Ti₂Nb₂CN₃ (Amm2) / MACE-MPA-0 (machine-learned potential) / enthalpy of formation: -0.97 eV atom⁻¹
Rb₂HfBr₆ (I4/m) / PET-OMat-S (machine-learned potential) / compression modulus: 7 GPa
TiPdCu (I4mm) / r2SCAN+SOC / enthalpy of formation: -0.45 eV atom⁻¹
NaLi2LaBi2 (P-3m1) / PET-OMat-S (machine-learned potential) / enthalpy of formation: -0.69 eV atom⁻¹
TaWMo₄ (Cmmm) / HSE06 hybrid DFT (remark: without LO-TO splitting) / highest-frequency Γ mode without LO–TO splitting: 296 cm⁻¹
rock-salt ZnO (Fm-3m), -1.5% uniaxial strain along [001] / DFT (PBEsol) / mean atomic volume: 9.7 Å^3/atom [observed: unstrained ZnO (P63mc): volume 11.80 Å³/atom (diffraction)]
Ba₃Y₂S₆ (I4/mmm) / r2SCAN+D3(BJ) (remark: without LO-TO splitting) / highest-frequency Γ mode without LO–TO splitting: 375 cm⁻¹
NbW₂Si₆ (C222) / WC / N(E) within ~0.2 eV of EF: 0.248 states/eV per atom